DFT results

When the (110) surface of Hf2TiC3 in I4/mmm (9.1 Å film) is calculated with r2SCAN, the surface energy γ is 1.78 J m-2.
When a neutral germanium antisite on the magnesium site (site 1 of 2) in Mg2TiGeO6 in R3 (40-atom supercell, referenced to the pure elements) is calculated with r2SCAN (remark: doubtful: it includes the strain energy of another functional's geometry), the ΔEf is 5.46 eV.
We ran PW91 on Sb substituting for Si in Sc4Ir7Si6 in Im-3m (1 in 12) (remark: doubtful: it includes the strain energy of another functional's geometry) and found that its energy of substitution is 1.03 eV.
We ran PBE on In3Ga2P5 in Imm2 and found that its formation energy per atom is -0.29 eV/atom.
We ran PBE on NbMoCo2Si2 in Pmn2_1 (remark: doubtful: the average over energy may be far from the value at the Fermi level itself, and can even change the other way) and found that its N(E) within ~0.4 eV of EF is 0.659 states/eV per atom.
Measurements on TaC (Fm-3m) find a volume of 11.04 Å³/atom (diffraction). We ran PBE on cubic tantalum monocarbide and found that its volume per atom is 11.2 A^3/atom.
In the lab, GeSe (Pnma) shows an electron affinity of 4.27 eV (ionisation energy less the band gap). When an atomically thin sheet of rhombohedral germanium monoselenide (2L) is calculated with rev-vdW-DF2 (remark: doubtful), the electron affinity is 3.67 eV.
In experiments on SrTe (Fm-3m), the electron affinity is 2.4 eV (temperature dependence of conductivity and thermionic emission). When a (110)-oriented surface of NaCl-type strontium monotelluride (11.7-Å-thick slab) is calculated with PBEsol, the electron affinity is 2.69 eV.
We ran PBEsol on normal spinel magnesium thioindate and found that its formation energy per atom is -0.86 eV/atom.
We ran PBE+D2 on the (11-20) surface of NbMoN2 in P-6m2 (8.8 Å film) and found that its WF is 4.11 eV.
When a (11-20)-oriented surface of InGaN2 in P3m1 (6.7-Å-thick slab) is calculated with PET-OMat-S (machine-learned potential), the surface energy γ is 1.22 J m-2.
We ran PBE on Hf2TiNbN4 in P2/m and found that its unit cell dimension a is 5.407 Å, its b lattice parameter is 3.154 Å and its c is 5.468 Å.
We ran LDA on an atomically thin sheet of SnMoS4 in Cm (1 layer thick) and found that its cleaving energy is 0.45 J m-2.
When Mn3S2Se in Immm is calculated with LDA, the spin polarization P close to the Fermi level is -30.48 % and the highest spin moment of any atom is 3.312 μB.
When Sr16GaHg15 in Fm-3m is calculated with PBE, the N(E) within ~0.4 eV of EF is 0.693 states/eV per atom.
When a (11-20)-oriented surface of Pb4SnTe5 in R-3m (4.5-Å-thick slab) is calculated with PBEsol, the valence band maximum below the vacuum level is 4.65 eV.
We ran r2SCAN on a (100)-oriented surface of GeSc2Se2Te2 in Imm2 (8.3-Å-thick slab) and found that its electron affinity is 3.96 eV.
In the lab, HfC (phase not stated) shows a mean surface energy of 1.825 J/m² (1773 K, multiphase equilibrium). We ran SevenNet-0 (machine-learned potential) on the (001) surface of rock-salt HfC in Fm-3m (13.9 Å film) and found that its surface energy γ is 1.71 J m-2.
When a (110)-oriented surface of HfZrN2 in P4/mmm (4.5-Å-thick slab) is calculated with PET-OMat-S (machine-learned potential), the surface energy γ is 1.22 J m-2.
When Ga2Sc2P3N in I4/mmm is calculated with PBE (remark: doubtful: the cell and its end members may not have kept one structure), the energy of mixing ΔE_mix (reference states: GaScN2 and GaScP2, both in space group P4/mmm) is 46.00 meV atom⁻¹.
When a (010)-oriented surface of ZrTiSi2 in Pmc2_1 (15.4-Å-thick slab) is calculated with LDA, the N(E) within ~0.2 eV of EF is 0.625 states/eV per atom.
When Cl substituting for Se in a sheet of Ti4S4TeSe3 (1 in 9) is calculated with LDA (remark: doubtful), the WF is 5.52 eV.
When a (110)-oriented surface of zinc-blende aluminium nitride (4.6-Å-thick slab) is calculated with MEAM (force field), the surface energy γ is 1.80 J m-2.
When aluminum on a lattice site in germanium-IV (substitution level 1/32) is calculated with r2SCAN, the energy of substitution is 0.01 eV.
When a (100)-oriented surface of SiHfO4 in P4/nbm (7.5-Å-thick slab) is calculated with PBEsol, the average nearest-neighbor distance ⟨dNN⟩ is 1.742 Å, the distance between the top and bottom atomic planes of the slab is 6.783 Å and the closest atom–atom distance is 1.655 Å.
When zinc-blende SnGe is calculated with PBEsol, the volume per atom is 28.6 A^3/atom.
When cobalt ditelluride in Pnnm is calculated with PBE, the N(E) within ~0.2 eV of EF is 0.913 states/eV per atom.
We ran MACE-MPA-0 (machine-learned potential) on a (001)-oriented surface of Ni2Cu3 in C2/m (15.9-Å-thick slab) and found that its surface energy γ is 2.30 J m-2.
When the neutral nitrogen interstitial in niobium metal (supercell size: 32 atoms) is calculated with PBEsol, the N(E) within ~0.4 eV of EF is 1.168 states/eV per atom.
When a neutral native tellurium interstitial in WMoSTe3 in P3m1 (24-atom supercell, referenced to the pure elements) is calculated with PET-OMat-S (machine-learned potential) (remark: doubtful: it includes the strain energy of another functional's geometry), the ΔEf is 3.94 eV.
We ran PBE on substitutional germanium on the gallium site in GaAl4N5 in R3m (substitution level 1/4) (remark: doubtful: it includes the strain energy of another functional's geometry) and found that its energy of substitution is 2.48 eV.
When yttrium monobromide in P-3m1 is calculated with r²SCAN+SOC, the computed bandgap energy is 0.00 eV.